Calculated properties

According to HSE06, a sheet of Bi2SeTe2 has an ionization energy of 5.87 eV.
At the rSCAN level, InGaSb2 (P3m1) (+2% biaxial strain in the (0001) plane) shows an energy relative to the unstrained cell of 7.653 meV/atom and a mean in-plane stress, positive in tension of 1.930 GPa.
According to PBE, Al2CuNi (#123) (biaxially strained by -4.5% in the (110) plane) has a lowest optical phonon at the zone centre (negative if imaginary) of 137.3 cm⁻¹.
At the PBEsol level, palladium diselenide (#205) (at 3 GPa) shows a volume of 18.9 Å³/atom. As measured, PdSe2 (Pbca) at ambient pressure has a volume of 21.20 Å³/atom (diffraction).